[MS0] Mo₂GaC MAX phase: theoretical Eg = 0.0 eV; vs measured: band gap 0 eV (a metal, no gap)
[BLYP] Ni₃Tl₂SeS (#160) (remark: doubtful: it includes the strain energy of another functional's geometry): E_form = -0.1 eV/atom
[LDA] HfZr₃S₆Se₂ (#156) (remark: doubtful: it includes the strain energy of another functional's geometry): E_form = -1.6 eV/atom
[SCAN] MnAl2 (P4/mmm) (remark: doubtful: it includes the strain energy of another functional's geometry): E_form = -0.2 eV/atom
[EAM (force field)] FePt₃Co₈ (#10): V/N = 12 Å3/atom
[LDA+U] melilite-type Sr₂MnGe₂OS₆, ferromagnetic (100) planes stacked antiferromagnetically: largest on-site spin moment = 4.457 μB
[r2SCAN+D3(BJ)] C₆H₄ClNO₂ (#2), P = 1.5 GPa: theoretical Eg = 3.5 eV
[WC] Cu₇Fe (#225) (remark: not the ground state; doubtful: it includes the strain energy of another functional's geometry): E_form = 0.1 eV/atom
[MS-PBEl] Mn₂Ir₃Ge (#164), P = 6 GPa: magnetic moment = 1.5 Bohr magnetons per atom
[PBEsol] keatite (silica) (#96), uniaxially strained by -4.5% along [110] (remark: doubtful): hole effective mass mh* harmonically averaged over directions = 2.666 m₀
[PET-OMat-S (machine-learned potential)] Mg₂Ni (#225): E_form = 0.0 eV/atom; vs measured: Mg2Ni (hexagonal, P6222): formation enthalpy -12.4 kcal/mol (298 K)
[HSE06] BeHgGe2P4 (Ama2): mass density = 5.037 g/cm^3, mean NN distance = 2.285 angstrom, lattice parameter along the a axis = 7.675 angstrom, unit-cell edge length b = 7.689 angstrom, c = 10.70 angstrom
[PBEsol] Pb₄SnS₄Te (#160): V/N = 27 Å3/atom
[SCAN] NaLaTi₂O₆ (sodium lanthanum titanate) (#123) (remark: doubtful): electron band mass = 0.66 m₀
[BLYP] ScGe₃O₆H₃ (#160), P = 6 GPa: hole effective mass mh* harmonically averaged over directions = 3.567 m₀
[r2SCAN+D3(BJ)] As₂SeSBr₂ (#6): V/N = 26 Å3/atom
[r2SCAN+rVV10] pyrite platinum pernitride, (111) in-plane biaxial strain of -0.5%: V/N = 9 Å3/atom
[PBEsol] Ca2Pd2Al (Fdd2): E_form = -0.7 eV/atom
[PBEsol+DMFT] inverse Heusler Mn₂CoAl (#216): largest persistent d-electron local moment in the paramagnet = 2.379 μB, max. instantaneous d moment = 2.846 μB
[r2SCAN+rVV10] Sb2STe2 (P2/m), +2% uniaxial strain along [010]: E_onset (α = 10 μm⁻¹) = 0.942 eV, reflectance at 589 nm = 63.24 %, real part of the complex refractive index at 589 nm = 5.166, extinction coefficient at 589 nm = 4.265, real part of the complex refractive index at 193 nm = 0.987, extinction coefficient at 193 nm = 1.449
[r2SCAN] guanajuatite (bismuth selenide): electron band mass = 0.30 m₀; vs measured: Bi2Se3 (trigonal, R-3m): electron mass 0.15 m_e (density-of-states)
[optPBE-vdW] TaAl₈ (#139): V/N = 17 Å3/atom
[PET-OMat-S (machine-learned potential)] cubic Ba₂BiTaO₆ (#225), P = 2.5 GPa: V/N = 16 Å3/atom
[r2SCAN] BaBiCuS₂Se (#63): hole effective mass mh* harmonically averaged over directions = 1.343 m₀
[HSE06] NpSn₃ (#221): electronic density of states near the Fermi level (within about 0.4 eV) = 0.513 states/eV per atom, largest on-site spin moment = 3.975 μB; vs measured: ordered moment 0.3 μB (AuCu3 type, for Np, Mössbauer resonance)
[PBEsol] Ba₃SnTe₄ (#25) (remark: doubtful): mean electronic dielectric constant ε∞ = 8.771, orientationally averaged refractive index in the long-wavelength limit = 2.962
[EAM (force field)] Ti₅CuNi₂ (#139): V/N = 15 Å3/atom
[AM05] anticotunnite magnesium germanide: theoretical Eg = 0.0 eV; vs measured: Mg2Ge (CaF2 type, Fm-3m): band gap 0.57 eV (indirect, optical)
[r2SCAN] SnGePb6 (Pmm2): V/N = 39 Å3/atom
[HSEsol] Au₂CdGeS₃Se (#8): theoretical Eg = 1.0 eV
[PET-OMat-S (machine-learned potential)] Ni₈AgAu₃ (#187): wavenumber of the lowest-lying optical phonon at the Brillouin zone centre (negative if imaginary) = -70.02 1/cm
[rev-vdW-DF2] Sb₂As₂Te₃ (#6), P = 3 GPa: electronic density of states near the Fermi level (within about 0.4 eV) = 0.209 states/eV per atom